DFT results

When NbVO5 (Ama2) (+3.6% biaxial strain in the (001) plane) is calculated with r2SCAN+D3(BJ)-ATM, the volume is 20.1 Å3/atom.
We ran MACE-MPA-0 (machine-learned potential) on YNbSe4 (C2/c) and found that its Voigt–Reuss–Hill shear modulus is 9.23 GPa, its Young's modulus (Voigt–Reuss–Hill average) is 26.02 GPa, its Poisson's ratio from the Hill-averaged bulk and shear moduli is 0.409, its v_L (polycrystal) is 3.317 km s⁻¹, its polycrystalline transverse sound velocity is 1.300 km s⁻¹ and its θ_D^el is 149.6 K.
When Mg3Zn4Se7 (R3) is calculated with DD-PBE0, the theoretical lowest direct bandgap is 3.073 eV.
When tetragonal LaVO4 (I41/amd) is calculated with CHGNet 0.3.0 (machine-learned potential), the volume is 15.6 Å3/atom. Experiment gives LaVO4 (P21/c) a volume of 13.90 Å³/atom (293 K, diffraction).